First-principles data

With SevenNet-l3i5 (machine-learned potential), we obtain for O6PbSr2Ti (P4mm) an enthalpy of formation of -2.38 eV per atom.
With PET-OMat-S (machine-learned potential), we obtain for GdRu2 (Fd-3m) (+2.4% biaxial strain in the (001) plane) a cell volume per atom of 18.2 Å^3/atom.
Calculations on MgO3Zn2 (C2/m) (-0.8% uniaxial strain along [100]) with LDA (remark: doubtful) yield a hole conductivity effective mass (directional harmonic mean) of 1.204 m₀.
Calculations on ordered NbMoS2.5Se1.5 (P3m1) (+2.4% biaxial strain in the (0001) plane) with PBE+D3(BJ) (remark: doubtful) yield a density of electronic states g(E) within roughly 0.4 eV on either side of the Fermi level of 0.386 states/eV per atom.
With LDA, we obtain for a two-dimensional crystal of TaTe2 (remark: doubtful) a density of electronic states g(E) within roughly 0.2 eV on either side of the Fermi level of 0.676 states/eV per atom.
Calculations on N2RuTa (P-3m1) with PET-OMat-S (machine-learned potential) yield a C44 of 126.5 GPa, a ν_VRH of 0.342, a longitudinal wave velocity of the polycrystalline aggregate of 5.772 km s⁻¹, a polycrystalline transverse sound velocity of 2.830 km s⁻¹ and a Debye characteristic temperature from elastic data of 432.8 K.
Calculations on FeMgO2 (C2/m) with PBEsol (remark: not the ground state) yield a theoretical E_gap of 0.00 eV.
Calculations on a two-dimensional crystal of OPb with TPSS yield a conduction band minimum below the vacuum level of 1.85 eV.
Calculations on ordered In0.25Ga0.75Sb (Amm2) (at 1 GPa) with PBE yield a cell volume per atom of 30.9 Å^3/atom.
Calculations on PbSiC2 (I-42d) with HSE06@PBE yield a theoretical E_gap of 2.20 eV.
Calculations on LiNa2NbO4 (P-6m2) with PBE (remark: doubtful) yield a density of electronic states g(E) within roughly 0.2 eV on either side of the Fermi level of 0.462 states/eV per atom.
With PBEsol, we obtain for ordered In0.5Ga0.5Sb0.5As0.5 (I212121) a cell volume per atom of 28.2 Å^3/atom.
Calculations on rock-salt PSn (Fm-3m) (+1.5% uniaxial strain along [001]) with PBEsol yield a cell volume per atom of 21.2 Å^3/atom.
With WC, we obtain for LaLuO3 (P3m1) (remark: doubtful: it includes the strain energy of another functional's geometry) an enthalpy of formation of -3.57 eV per atom.
With SevenNet-l3i5 (machine-learned potential), we obtain for AlFe2V (Fm-3m) (+2% biaxial strain in the (110) plane) a cell volume per atom of 11.8 Å^3/atom.
With PW91, we obtain for Fe2Ni2Pd3Pt (Pmm2) (+1.6% biaxial strain in the (001) plane) a total magnetic moment per atom of 1.13 μB/atom.
With RPBE+SOC, we obtain for Ga3N2P (P63mc) (at 3 GPa) a theoretical E_gap of 0.00 eV.
Calculations on ordered In0.75Ga0.25Sb (P-43m) with PBEsol yield a bulk modulus B_0 of 45 GPa.
With LDA, we obtain for GeMgTe3 (Pm) (+2.4% biaxial strain in the (001) plane) a theoretical E_gap of 0.21 eV.
With HSE06@PBE, we obtain for InGa3Se2S2 (P3m1) (+1% biaxial strain in the (0001) plane) a theoretical E_gap of 1.45 eV.
With PBEsol, we obtain for HfN6Ti3Zr2 (Cm) (-1.5% biaxial strain in the (001) plane) a cell volume per atom of 10.3 Å^3/atom.
Calculations on Se4SnTi (P2/m) with PBE+D3(BJ) yield an average distance from the Ti site to its 6 nearest neighbors of 2.573 Å.
Calculations on CsF4LiZn (P4/mmm) (at 6 GPa) with r2SCAN yield a cell volume per atom of 14.3 Å^3/atom.
Calculations on C2GeSn2 (Imm2) with SevenNet-l3i5 (machine-learned potential) (remark: doubtful: it includes the strain energy of another functional's geometry) yield an enthalpy of formation of 0.86 eV per atom.
Calculations on SiO2 (Ima2) (+1.6% biaxial strain in the (001) plane, other dimensions held) with GLLB-SC yield an electron effective mass m* of 0.66 m₀. As measured, SiO2 (amorphous) has an electron mass of 0.5 m_e (film, tunnelling effective mass, thermally grown thin oxide, Fowler-Nordheim tunnelling).
With LDA, we obtain for As3In4N (Pmm2) a density of electronic states g(E) within roughly 0.2 eV on either side of the Fermi level of 0.052 states/eV per atom.
Calculations on Co2Ga3NaO8 (Pmna) with r2SCAN yield a largest on-site spin moment of 3.030 μ_B.
Calculations on tetrataenite (FeNi) with PET-OMat-S (machine-learned potential) (remark: without LO-TO splitting) yield a highest optical phonon frequency at Γ of 283 1/cm.
Calculations on Na2O3Zn2 (P21/c) (-1.2% biaxial strain in the (100) plane) with r2SCAN yield a cell volume per atom of 12.5 Å^3/atom. Experimentally, unstrained Na2O3Zn2 (P21/c) has a volume of 12.91 Å³/atom (diffraction).
With PBE, we obtain for Cu3Pt (Pm-3m) a density of electronic states g(E) within roughly 0.2 eV on either side of the Fermi level of 0.445 states/eV per atom and an average band velocity magnitude at E_F of 5.303 10⁵ m/s.
With PBEsol, we obtain for Cs2LiInCl6 (P4/mmm) an a of 5.140 Å, a length of lattice vector c of 10.55 Å, a density ρ of 3.574 g/cm3, a mean nearest-neighbor separation of 2.690 Å, a shortest In–neighbor distance in the first coordination shell of 2.405 Å and a longest In–X distance (X = first-shell neighbor) of 2.570 Å.
Calculations on AgBiCl6CsRb (F-43m) with TPSS yield an enthalpy of formation of -1.35 eV per atom.